Simulation summary

crystal & symmetry & system & measured & method & remark & result \\
\hline
fcc Ti & - & at 12 gigapascals & Ti (P63/mmc) at ambient pressure: electron–phonon coupling constant 0.38 (by McMillan's formula, from Tc and Debye temperature, mu* = 0.13) & PBEsol & - & electron-phonon mass enhancement parameter λ 1.268; electron MFP at 300 K 1.678 nm \\
YP & Fm-3m & - & - & r2SCAN & doubtful & electron-phonon mass enhancement parameter λ 0.086; electron MFP at 300 K 33.59 nm \\
CrB-type NiB & - & -2.4% (100) biaxial strain & - & PBEsol & - & electron-phonon mass enhancement parameter λ 0.191; electron MFP at 300 K 13.57 nm \\
B1 ZrN & - & at 2.5 gigapascals & ZrN (Fm-3m) at ambient pressure: electron–phonon coupling constant 0.6266 (by McMillan's formula) & r2SCAN & - & electron-phonon mass enhancement parameter λ 0.831; electron MFP at 300 K 4.939 nm \\
LaIn3 & Pm-3m & - & electron–phonon coupling constant 0.44 (by McMillan's formula, from Tc and heat capacity) & r2SCAN & - & electron-phonon mass enhancement parameter λ 0.595; electron MFP at 300 K 7.705 nm \\
fcc Ir & Fm-3m & at 5 GPa & Ir (Fm-3m) at ambient pressure: electron–phonon coupling constant 0.34 (by McMillan's formula) & r2SCAN & - & electron-phonon mass enhancement parameter λ 0.412; electron MFP at 300 K 9.066 nm \\
kotulskite (PdTe) & P6_3/mmc, No. 194 & at 3 gigapascals & PdTe (P63/mmc) at ambient pressure: electron–phonon coupling constant 0.7 (polycrystal, by McMillan's formula, McMillan formula from Tc and a Debye temperature of 200 K) & PBEsol & doubtful & electron-phonon mass enhancement parameter λ 0.626 \\
rocksalt TiN & - & - & - & r2SCAN & - & electron-phonon mass enhancement parameter λ 0.761; electron MFP at 300 K 3.706 nm \\
ZrNbC2 & Pmmn, No. 59 & 2:2 superlattice & - & PBEsol & - & electron-phonon mass enhancement parameter λ 0.658; electron MFP at 300 K 4.891 nm \\
Mo & Im-3m & +2.25% shear strain between [110] and [001] & unstrained Mo (bcc, Im-3m): electron–phonon coupling constant 0.41 (by McMillan's formula, from McMillan equation with mu* = 0.13) & PBEsol & - & electron-phonon mass enhancement parameter λ 0.432; electron MFP at 300 K 12.61 nm \\
TaW2Nb & F-43m & - & - & r2SCAN & - & electron-phonon mass enhancement parameter λ 0.427; electron MFP at 300 K 10.30 nm \\
L12 ScGa3 & - & - & electron–phonon coupling constant 0.45 (by McMillan's formula, inverted McMillan formula from Tc and the Debye temperature) & PBEsol & doubtful & electron-phonon mass enhancement parameter λ 0.577 \\
A15 Mo3Ge & Pm-3n & - & electron–phonon coupling constant 0.46 (A15, by McMillan's formula, disordered sample, residual resistivity about 45 uohm cm, mu*=0.1) & PBEsol & - & electron-phonon mass enhancement parameter λ 0.458; electron MFP at 300 K 6.544 nm \\
TiSi & Fm-3m, No. 225 & - & - & PBEsol & doubtful & electron-phonon mass enhancement parameter λ 0.303 \\
K & Im-3m, No. 229 & - & electron–phonon coupling constant 0.13 (recommended thermodynamic lambda) & PBEsol & - & electron-phonon mass enhancement parameter λ 0.125; electron MFP at 300 K 37.58 nm \\
BaGe & Cmcm, No. 63 & - & - & PBEsol & doubtful & electron-phonon mass enhancement parameter λ 0.226; electron MFP at 300 K 8.348 nm \\
AlB2-type ZrB2 & P6/mmm, No. 191 & ε_biax = +1% in the (10-10) plane, all other strains zero & - & PBEsol & - & electron-phonon mass enhancement parameter λ 0.118; electron MFP at 300 K 47.36 nm \\
B2 YZn & - & - & - & r2SCAN & - & electron-phonon mass enhancement parameter λ 0.568; electron MFP at 300 K 3.078 nm \\
B2 ScAg & Pm-3m & at 5 GPa & - & PBEsol & - & electron-phonon mass enhancement parameter λ 0.388; electron MFP at 300 K 4.986 nm \\
L12 ScAl3 & Pm-3m, No. 221 & ε_biax = -4.5% in the (110) plane, all other strains zero & - & PBEsol & - & electron-phonon mass enhancement parameter λ 0.168; electron MFP at 300 K 27.54 nm \\
face-centered cubic Al & - & at 3 gigapascals & Al (Fm-3m) at ambient pressure: electron–phonon coupling constant 0.4 (approximate) & r2SCAN & - & electron-phonon mass enhancement parameter λ 0.338; electron MFP at 300 K 31.11 nm \\
perovskite-type ScRh3B & - & - & - & r2SCAN & - & electron-phonon mass enhancement parameter λ 0.312; electron MFP at 300 K 5.098 nm \\
ZnLa & Pm-3m, No. 221 & at the lattice parameters of MgLa & - & PBEsol & - & electron-phonon mass enhancement parameter λ 0.797; electron MFP at 300 K 2.475 nm \\
rocksalt YS & Fm-3m, No. 225 & - & - & PBEsol & doubtful & electron-phonon mass enhancement parameter λ 0.602 \\